Computed values

Q: What does PBEsol give for CuAlI₄ in I4̄ (remark: without LO-TO splitting)?
A: The highest-frequency Γ mode without LO–TO splitting is 322 1/cm.

Task: estimate the r2SCAN result for Zn₆S₃Se₂Te in R3m (remark: without LO-TO splitting).
Answer: highest-frequency Γ mode without LO–TO splitting 335 1/cm

Q: What does PBEsol give for K₄InI₃Br₂ in C2/m (uniaxial [010] strain of +3%, laterally clamped) (remark: without LO-TO splitting)?
A: The highest-frequency Γ mode without LO–TO splitting is 124 1/cm.

Q: What does PET-OMAD-S+D3(BJ) (machine-learned potential) give for LiAgGa2Te4 in I-42m (remark: without LO-TO splitting)?
A: The highest-frequency Γ mode without LO–TO splitting is 397 1/cm.

Task: estimate the r2SCAN result for ZrRh₂Ag in P4/mmm (remark: without LO-TO splitting).
Answer: highest-frequency Γ mode without LO–TO splitting 210 1/cm

When MgSiO3 (R-3) is measured, the highest zone-centre phonon is 802 cm⁻¹ (powder, 293 K, Raman spectroscopy).
Task: estimate the HSE06+D3 result for MgSiO₃ (magnesium metasilicate) in P2₁/m (remark: without LO-TO splitting).
Answer: highest-frequency Γ mode without LO–TO splitting 1055 1/cm

Task: estimate the r2SCAN result for In₅Ga₂P₅As₂ in R3m (at a pressure of 3 GPa) (remark: without LO-TO splitting).
Answer: highest-frequency Γ mode without LO–TO splitting 383 1/cm

Task: estimate the PBEsol result for GaBNP in P3m1 (remark: without LO-TO splitting).
Answer: highest-frequency Γ mode without LO–TO splitting 884 1/cm

Task: estimate the PBEsol result for beta-Y2Si2O7 in C2/m (+1.5% biaxial strain in the (100) plane) (remark: without LO-TO splitting).
Answer: highest-frequency Γ mode without LO–TO splitting 1061 1/cm

Task: estimate the SevenNet-l3i5 (machine-learned potential) result for CdZn₄Se₂Te₃ in R3m (remark: without LO-TO splitting).
Answer: highest-frequency Γ mode without LO–TO splitting 198 1/cm

Q: What does r2SCAN give for Pb₇S₂SeTe₄ in R3m (remark: without LO-TO splitting)?
A: The highest-frequency Γ mode without LO–TO splitting is 206 1/cm.

Q: What does PBEsol give for YScCS in P6̄m2 (remark: without LO-TO splitting)?
A: The highest-frequency Γ mode without LO–TO splitting is 567 1/cm.

Q: What does r2SCAN give for K4HClBr2 in P2/m (remark: without LO-TO splitting)?
A: The highest-frequency Γ mode without LO–TO splitting is 485 1/cm.

Q: What does r2SCAN give for CdZnSe₂ in Pmc2₁ (remark: without LO-TO splitting)?
A: The highest-frequency Γ mode without LO–TO splitting is 214 1/cm.

Task: estimate the PET-OMat-S (machine-learned potential) result for NaCa₃Zn₂ in P4mm (in the unit cell of SrCa₃Zn₂) (remark: without LO-TO splitting).
Answer: highest-frequency Γ mode without LO–TO splitting 151 1/cm

Q: What does SOGGA11 give for GaAlNP in P3m1 (-2.25% uniaxial strain along [11-20], other dimensions held) (remark: without LO-TO splitting)?
A: The highest-frequency Γ mode without LO–TO splitting is 715 1/cm.

Task: estimate the r2SCAN result for Mg₂Pb₂SnS₅ in R3m (+1.2% [0001] uniaxial strain) (remark: without LO-TO splitting).
Answer: highest-frequency Γ mode without LO–TO splitting 326 1/cm

Q: What does r2SCAN give for MgZrTiO₅ in Cmc2₁ (at a pressure of 8 GPa) (remark: without LO-TO splitting)?
A: The highest-frequency Γ mode without LO–TO splitting is 794 1/cm.

Experiment gives C (diamond, Fd-3m) a highest zone-centre phonon of 1332 cm⁻¹ (single crystal, Raman).
Task: estimate the r2SCAN+rVV10 result for C in R-3m (remark: doubtful: the k-mesh, or the interpolation on it, may be too coarse; without LO-TO splitting).
Answer: highest-frequency Γ mode without LO–TO splitting 1613 1/cm

Task: estimate the PBEsol result for Ti₂As in P4/nmm (in the unit cell of Sc₂As) (remark: without LO-TO splitting).
Answer: highest-frequency Γ mode without LO–TO splitting 275 1/cm

Task: estimate the r2SCAN result for MnGa in P2₁3 (remark: without LO-TO splitting).
Answer: highest-frequency Γ mode without LO–TO splitting 249 1/cm

Q: What does HISS give for BaIr₂Sb₂ in I4/mmm (remark: without LO-TO splitting)?
A: The highest-frequency Γ mode without LO–TO splitting is 215 1/cm.

Q: What does PBEsol give for Cs₂SnCl₃I in I4mm (remark: without LO-TO splitting)?
A: The highest-frequency Γ mode without LO–TO splitting is 175 1/cm.

Task: estimate the PBEsol result for Ru2Ir2Co in Immm (remark: without LO-TO splitting).
Answer: highest-frequency Γ mode without LO–TO splitting 244 1/cm

Q: What does r2SCAN+rVV10 give for WRe₃S₆Te₂ in P3m1 (remark: without LO-TO splitting)?
A: The highest-frequency Γ mode without LO–TO splitting is 407 1/cm.

Task: estimate the r2SCAN result for monoclinic disilver carbonate (sheared by +1.5% between the [001] and [010] axes) (remark: without LO-TO splitting).
Answer: highest-frequency Γ mode without LO–TO splitting 1515 1/cm

Q: What does PBEsol give for TiAg₂ in P4/nmm (remark: without LO-TO splitting)?
A: The highest-frequency Γ mode without LO–TO splitting is 297 1/cm.

Q: What does r2SCAN give for CuGa3Sb2Se2 in P-4m2 (remark: without LO-TO splitting)?
A: The highest-frequency Γ mode without LO–TO splitting is 244 1/cm.

Q: What does PBEsol give for Pt₃Au₂Cu in P3̄m1 (-0.5% [11̄00] uniaxial strain) (remark: without LO-TO splitting)?
A: The highest-frequency Γ mode without LO–TO splitting is 245 1/cm.

Q: What does HSE06 give for ZrVAl₂ in I4/mmm (in the unit cell of TiVAl₂) (remark: without LO-TO splitting)?
A: The highest-frequency Γ mode without LO–TO splitting is 370 1/cm.

Task: estimate the PBEsol result for YScIn2N4 in C2/m (remark: without LO-TO splitting).
Answer: highest-frequency Γ mode without LO–TO splitting 578 1/cm

Task: estimate the r2SCAN+D3(BJ) result for CdThBr6 in C2/m (remark: without LO-TO splitting).
Answer: highest-frequency Γ mode without LO–TO splitting 193 1/cm